First-principles data

- tetragonal SrBe2N2 (space group I4/mcm, No. 140): PBEsol mean atomic volume 11.7 A^3/atom [experiment: volume = 11.93 Å³/atom (diffraction)]
- tetragonal ErSF (space group P4/nmm, No. 129): r2SCAN (remark: not the ground state) mean atomic volume 16.0 A^3/atom [experiment: volume = 15.94 Å³/atom (diffraction)]
- ScNi4Au (space group F-43m): r2SCAN mean atomic volume 12.8 A^3/atom
- rhombohedral Zn3In2Se6 (space group R3, No. 146): PBEsol mean atomic volume 25.0 A^3/atom